| compound | symmetry | system | theory | remark | result | lab value |
|---|---|---|---|---|---|---|
| Sr₃Pt₂Sb₂IF | No. 160 | - | r2SCAN+rVV10 | - | net spin moment 0.00 μB per atom | - |
| BaCu₃ | No. 166 | (0001) surface, slab: large | r2SCAN | - | ΔE_H* (r2SCAN) -0.51 eV; *CH₃ adsorption energy ΔE from r2SCAN 0.16 eV; r2SCAN adsorption energy of H relative to that of CH₃ -0.67 eV | - |
| Ti₁₁IrO₂₄ | No. 5 | - | r2SCAN+U | - | decomposition energy (negative if stable) 46 meV per atom | - |
| ScB13C | Ima2 | - | r2SCAN | - | E_form -0.28 eV atom⁻¹ | - |
| TiBeSi | Pnma | (112) surface | r2SCAN | - | work function φ 4.47 eV | - |
| Zr11Sn2N10 | R-3m | - | r2SCAN | - | net spin moment 0.00 μB per atom | - |
| Y₃Th₂Sn₃ | No. 193 | - | r2SCAN | - | mean atomic volume 30.0 Å^3/atom | - |
| Sc₂Ti₂O₇ | No. 227 | (110) surface | r2SCAN | perhaps lowered by a distortion | surface energy 1.01 J m⁻² | - |
| Ag₂MnSiSe₄ | No. 31 | - | r2SCAN+rVV10 | - | bulk modulus B_0 51 GPa | - |
| Be₄PoSe₃ | No. 31 | - | r2SCAN+rVV10 | - | E_form -0.67 eV atom⁻¹ | - |
| HgZn₁₁Ga₄S₁₆Cl₄ | No. 81 | - | r2SCAN+rVV10 | - | bulk modulus B_0 38 GPa | - |
| Mg₂₇Cd₈SnTe₃₆ | No. 115 | - | r2SCAN | - | splitting between the top two valence bands at the VBM 1.42 eV; smallest energy separation to the next band among states near the valence band maximum 1.21 eV; splitting between the spin-up and spin-down valence band maxima 0.00 eV | - |
| HfC3 | P-3 | - | r2SCAN | - | net spin moment 0.00 μB per atom | - |
| NaY2S3 | P-3m1 | - | r2SCAN | - | elastic shear modulus 39 GPa; Young's modulus 97 GPa | - |
| Rb₂NaGdH₆ | No. 225 | - | HSE06 | the magnetic order is undecided | net spin moment 0.00 μB per atom | - |
| Ag2WS4 | I-42m | elements: metals | HSE06 | - | ΔE for the lowest-energy site swap of two unlike atoms 2.69 eV | - |
| CoNi | No. 166 | - | r2SCAN | - | net spin moment 1.28 μB per atom | Co0.5Ni0.5 (alloy, Fm-3m): saturation moment per atom = 1.14 μB |
| Ba4La(BO3)3Te | C2221 | - | HSE06 | - | theoretical bandgap energy 4.33 eV | - |
| Nb₇ReB₈O₃₂ | No. 121 | - | r2SCANh | - | theoretical bandgap energy 1.67 eV | - |
| HfTaPd₆ | No. 194 | - | r2SCAN | - | net spin moment 0.00 μB per atom | - |
| Ag₃TaO₄ | No. 91 | - | HSE06 | - | theoretical bandgap energy 2.21 eV | - |
| BaSr(TeO₃)₂ | No. 4 | - | r2SCAN+rVV10 | - | net spin moment 0.00 μB per atom | - |
| Ac2NiO4 | I4/mmm | - | r2SCAN+U | - | crystallographic density D_x 9.38 g/cc; decomposition energy (negative if stable) -21 meV per atom | - |
| Pt₃AgSn₆ | No. 139 | (111) surface | r2SCAN | - | work function φ 4.31 eV | - |
| Al₃SbTe₃ | No. 160 | neutral aluminum vacancy, in the aluminum-rich limit | r2SCAN+rVV10 | - | formation energy E_f 1.77 eV | - |
| SrBiAlTiO6 | R3 | - | HSE06 | - | theoretical smallest valence-to-conduction band separation at the same k-point 4.72 eV; theoretical band gap in the presence of spin-orbit coupling 4.27 eV | - |
| KScZr2N4 | R-3m | - | PBEsol | - | bulk modulus B_0 150 GPa | - |
| MoO₃ | No. 122 | - | r2SCAN+U | - | mean atomic volume 16.9 Å^3/atom | MoO3 (Pnma): volume = 12.69 Å³/atom (diffraction) |
| WSeS | No. 7 | - | HSE06 | - | theoretical smallest valence-to-conduction band separation at the same k-point 1.94 eV | WSeS (alloy, P63/mmc): optical gap = 1.77 eV (1 layer, micro-photoluminescence peak) |
| K₃Er₂IrS₆ | No. 12 | (001) surface | r2SCAN | - | surface energy 0.59 J m⁻² | - |
| CsSn₇Se₁₄ | No. 148 | - | r2SCAN+rVV10 | - | mean atomic volume 36.1 Å^3/atom | - |
| P3N3F6 | Pnma | - | r2SCAN+rVV10 | - | hole self-trapping energy 0.75 eV; self-trapped hole (STH) level above E_v 1.81 eV | - |